Experimentally, KReO4 (I41) has a volume of 16.84 Å³/atom (diffraction). cubic potassium tetraoxorhenate(VII) (F-43m) was studied in DFT-r2SCAN, where its cell volume per atom equals 43 A^3/atom.